Computed values

La$_{2}$(CN$_{2}$)$_{3}$ in C2/m, no. 12
functional: r²SCAN, of the electrons alone
refractive index: 2.049
Δn: 0.662

TiMn$_{3}$Fe$_{3}$P$_{4}$ in P$\bar{6}$m2, no. 187
functional: DFT (r2SCAN)
density: 6.26 g/cc
decomposition energy ΔE$_{d}$ (compound minus competing phases): 76 meV/atom
cohesive energy (E$_{coh}$): 4.41 eV atom⁻¹
electronic DOS g(E$_{F}$): 0.60 per eV per atom

BaLaDyMgS$_{5}$ in Cmc2$_{1}$, no. 36
functional: DFT (PBE)
density: 4.66 g/cc

lithium cobalt silicate (Li$_{2}$CoSiO$_{4}$) in I$\bar{4}$2m, no. 121
functional: r²SCAN+U
computed energy gap: 3.5 eV

calcium copper oxychloride (Ca$_{2}$CuO$_{2}$Cl$_{2}$) in I4/mmm, no. 139
functional: DFT (r2SCAN)
largest site-resolved magnetic moment: 0.50 Bohr magnetons
saturation magnetization: 0.00 T
energy advantage of parallel spin alignment over the best alternative arrangement: -84 meV per magnetic atom
expt.: ordered moment = 0.25 μB (for Cu, neutron diffraction)

ThMnAl in Amm2, no. 38
functional: DFT (r2SCAN)
density: 8.29 g/cc
decomposition energy ΔE$_{d}$ (compound minus competing phases): 32 meV/atom
cohesive energy (E$_{coh}$): 4.52 eV atom⁻¹
electronic DOS g(E$_{F}$): 0.82 per eV per atom

La$_{2}$ZnGe$_{3}$ in P6/mmm, no. 191
functional: DFT (r2SCAN)
net spin moment: 0.0 μB/atom

Be$_{5}$B$_{2}$C$_{2}$ in P3m1, no. 156
functional: r²SCAN+rVV10
cell volume per atom: 7 Å³ per atom

HfBe$_{5}$ in P6/mmm, no. 191
functional: DFT (PBE)
bulk elastic modulus: 131 GPa

RbGaF4 in I41/a
functional: DFT (r2SCAN)
formation energy: -3.0 eV atom⁻¹

Na3Gd3Hg2O8 in C2/m
functional: DFT (r2SCAN)
elastic shear modulus: 28 GPa
Young's modulus of elasticity: 72 GPa

thallium calcium bromide (TlCaBr$_{3}$) in Pnma, no. 62
functional: r²SCAN+rVV10
cell volume per atom: 33 Å³ per atom

Rb$_{2}$LiP in Cmcm, no. 63
functional: HSEsol
net spin moment: 0.0 μB/atom

manganese dibromide (MnBr$_{2}$) in Pbcn, no. 60
functional: r²SCAN+U+rVV10
net spin moment: 0.0 μB/atom

NFO (NiFe$_{2}$O$_{4}$) in Ima2, no. 46
functional: r²SCAN+U
cell volume per atom: 11 Å³ per atom

calcium tantalum oxynitride (CaTaO$_{2}$N) in Cc, no. 9
functional: hybrid DFT (HSE06)
cell volume per atom: 13 Å³ per atom

RbTiCl$_{3}$ in Cmcm, no. 63
functional: r²SCAN+rVV10
net spin moment: 0.0 μB/atom

(NH$_{4}$)$_{2}$HAsO$_{4}$ in P2$_{1}$/c, no. 14
functional: diffusion Monte Carlo on cohesion (with LDA's fixed nodes)
DMC atomization energy per atom: 3.65 eV atom⁻¹

NiCuBeSi in P4/nmm, no. 129
functional: DFT (r2SCAN)
elastic shear modulus: 68 GPa
Young's modulus of elasticity: 181 GPa

Rb$_{4}$Mn$_{3}$F$_{11}$ in P4/mmm, no. 123
functional: r²SCAN+U
remark: the magnetic order is undecided
largest site-resolved magnetic moment: 4.11 Bohr magnetons
saturation magnetization: 0.16 T
abs((N_↑ − N_↓)/(N_↑ + N_↓)) at E$_{F}$: 12 %
energy advantage of parallel spin alignment over the best alternative arrangement: -9 meV per magnetic atom

LiY$_{2}$CuSe$_{4}$ in Pm, no. 6
functional: hybrid DFT (HSE06)
computed E$_{g}$ (direct): 2.47 eV
density: 4.86 g/cc
decomposition energy ΔE$_{d}$ (compound minus competing phases): 17 meV/atom

GdNi4P2 in P42/mnm
functional: r²SCAN+rVV10
formation energy: -0.8 eV atom⁻¹

V2O5 in I41
functional: r²SCAN+U
cell volume per atom: 23 Å³ per atom
expt.: V2O5 (Pmmn): volume = 12.91 Å³/atom (diffraction)

Ba$_{2}$EuSbO$_{6}$ in Fm$\bar{3}$m, no. 225
functional: DFT (r2SCAN)
density: 6.93 g/cc
decomposition energy ΔE$_{d}$ (compound minus competing phases): -96 meV/atom
cohesive energy (E$_{coh}$): 5.33 eV atom⁻¹
expt.: density = 6.996 g/cm³